1. TiAg3 [P63/mmc], +2% biaxial strain in the (0001) plane: HSE electronic DOS in a window of about ±0.2 eV centered on the Fermi energy 0.423 states/eV per atom, spin polarization near EF 13.94 %, maximum atom-resolved spin moment 1.574 μ_B
2. Lu2Rh2Sb [Immm]: LDA electronic DOS in a window of about ±0.2 eV centered on the Fermi energy 0.435 states/eV per atom
3. In2SbSe [P4/mmm]: MS-B86bl electronic DOS in a window of about ±0.2 eV centered on the Fermi energy 0.333 states/eV per atom, avg. Fermi velocity vF 9.702 10⁵ m/s
4. body-centered tetragonal In, +1.6% uniaxial strain along [110], other dimensions held: r2SCAN+SOC electronic DOS in a window of about ±0.2 eV centered on the Fermi energy 0.405 states/eV per atom, avg. Fermi velocity vF 16.23 10⁵ m/s, isotropically averaged Drude plasma energy 10.36 eV, ρ0λ averaged over transport directions 7.733 10⁻¹⁶ Ω m²; vs experiment: unstrained In (I4/mmm): plasma energy 10.9 eV (unrestricted Drude plus two-Lorentz fit)
5. AuBiOS [Cmme]: LDA electronic DOS in a window of about ±0.2 eV centered on the Fermi energy 0.044 states/eV per atom, isotropic shear modulus μ (Hill approximation) 31.70 GPa, Young's modulus (Voigt–Reuss–Hill average) 86.23 GPa, Poisson's ratio (Hill) 0.360, aggregate compressional wave velocity VP 3.676 km s⁻¹, speed of sound (shear waves, polycrystal) 1.719 km s⁻¹
6. Au6BSn2 [Fm-3m], on the lattice of Ni6BSn2: r2SCAN+rVV10 (remark: doubtful) electronic DOS in a window of about ±0.2 eV centered on the Fermi energy 0.314 states/eV per atom
7. VTa2NbC4 [Cmmm]: LDA electronic DOS in a window of about ±0.2 eV centered on the Fermi energy 0.401 states/eV per atom
8. Ti2TaSi6 [C222]: WC electronic DOS in a window of about ±0.2 eV centered on the Fermi energy 0.301 states/eV per atom
9. TaCuNi [P63/mmc]: r²SCAN electronic DOS in a window of about ±0.2 eV centered on the Fermi energy 0.674 states/eV per atom, isotropically averaged Drude plasma energy 5.042 eV, Drude plasma frequency for light polarized in the basal plane 4.055 eV, unscreened plasma frequency along c 6.586 eV, ρ0λ averaged over transport directions 9.000 10⁻¹⁶ Ω m², ρλ perpendicular to the c-axis 11.98 10⁻¹⁶ Ω m²
10. CaScZn4 [F-43m], on the lattice of CaYZn4: r²SCAN electronic DOS in a window of about ±0.2 eV centered on the Fermi energy 0.485 states/eV per atom, isotropically averaged Drude plasma energy 4.889 eV, ρ0λ averaged over transport directions 12.73 10⁻¹⁶ Ω m²
11. LaGaAl [P63/mmc]: HSE electronic DOS in a window of about ±0.2 eV centered on the Fermi energy 0.436 states/eV per atom, isotropic shear modulus μ (Hill approximation) 56.94 GPa, Young's modulus (Voigt–Reuss–Hill average) 133.7 GPa, elastic stiffness coefficient c11 164.4 GPa, elastic stiffness coefficient c12 36.31 GPa, elastic stiffness coefficient c13 32.26 GPa
12. BaSrZn2In2 [P-3m1]: HSE12 electronic DOS in a window of about ±0.2 eV centered on the Fermi energy 0.291 states/eV per atom, isotropic shear modulus μ (Hill approximation) 24.65 GPa, Young's modulus (Voigt–Reuss–Hill average) 59.88 GPa, elastic stiffness coefficient c11 85.17 GPa, elastic stiffness coefficient c12 20.94 GPa, elastic stiffness coefficient c13 15.99 GPa
13. Ti2Ag2C [R-3m]: HSE electronic DOS in a window of about ±0.2 eV centered on the Fermi energy 0.298 states/eV per atom
14. MgLaCu2Zn2 [P-3m1]: rev-vdW-DF2 electronic DOS in a window of about ±0.2 eV centered on the Fermi energy 0.700 states/eV per atom
15. SnGe [P-3m1]: HSE electronic DOS in a window of about ±0.2 eV centered on the Fermi energy 0.139 states/eV per atom
16. Sn2Se3 [R-3m]: r²SCAN electronic DOS in a window of about ±0.2 eV centered on the Fermi energy 0.353 states/eV per atom
17. CsCl-type VRu: rSCAN electronic DOS in a window of about ±0.2 eV centered on the Fermi energy 1.549 states/eV per atom, avg. Fermi velocity vF 3.142 10⁵ m/s
18. BaAu2Ga2 [I4/mmm], +2.25% uniaxial strain along [001], other dimensions held: r²SCAN electronic DOS in a window of about ±0.2 eV centered on the Fermi energy 0.523 states/eV per atom, E_strained − E_unstrained 2.571 meV per atom, σ_uniaxial (tensile > 0) 1.480 GPa
19. Ru4Al3Sn [Pmmm]: SCAN+rVV10 electronic DOS in a window of about ±0.2 eV centered on the Fermi energy 0.686 states/eV per atom
20. PtPdCuSn [I-4m2]: r2SCAN+SOC electronic DOS in a window of about ±0.2 eV centered on the Fermi energy 0.329 states/eV per atom, avg. Fermi velocity vF 8.052 10⁵ m/s
21. Ta2Mo2CN [Pm]: WC electronic DOS in a window of about ±0.2 eV centered on the Fermi energy 0.417 states/eV per atom
22. Cu2SnS3 [Imm2]: SG4 electronic DOS in a window of about ±0.2 eV centered on the Fermi energy 0.058 states/eV per atom
23. Ge3Si2C [I-4m2], +0.5% biaxial strain in the (001) plane: MVS electronic DOS in a window of about ±0.2 eV centered on the Fermi energy 0.013 states/eV per atom
24. AgPdAu6 [I4/mmm]: r²SCAN (remark: doubtful) electronic DOS in a window of about ±0.2 eV centered on the Fermi energy 0.311 states/eV per atom
25. Co3Si [P63/mmc], +3% biaxial strain in the (10-10) plane: HISS electronic DOS in a window of about ±0.2 eV centered on the Fermi energy 0.456 states/eV per atom, E_strained − E_unstrained 30.09 meV per atom, mean in-plane stress σ∥ (positive = tensile) 15.43 GPa
26. Zr2PdCu3Al2 [P3m1]: HSE electronic DOS in a window of about ±0.2 eV centered on the Fermi energy 0.269 states/eV per atom
27. α-Ta2C [P-3m1], -0.8% biaxial strain in the (11-20) plane: LDA electronic DOS in a window of about ±0.2 eV centered on the Fermi energy 0.249 states/eV per atom, E_strained − E_unstrained 3.211 meV per atom, mean in-plane stress σ∥ (positive = tensile) -4.728 GPa
28. Mo3Cu [Immm], on the lattice of Mo3Ag: LDA electronic DOS in a window of about ±0.2 eV centered on the Fermi energy 0.818 states/eV per atom, avg. Fermi velocity vF 3.933 10⁵ m/s
29. HfSi7 [Fm-3m]: OFR2 electronic DOS in a window of about ±0.2 eV centered on the Fermi energy 0.383 states/eV per atom
30. CaBi2 [Cmcm]: r²SCAN electronic DOS in a window of about ±0.2 eV centered on the Fermi energy 0.317 states/eV per atom
31. Pd7Cu [Fm-3m]: LDA electronic DOS in a window of about ±0.2 eV centered on the Fermi energy 1.437 states/eV per atom
32. BaAg2Si2 [I4/mmm]: LDA+SOC electronic DOS in a window of about ±0.2 eV centered on the Fermi energy 0.369 states/eV per atom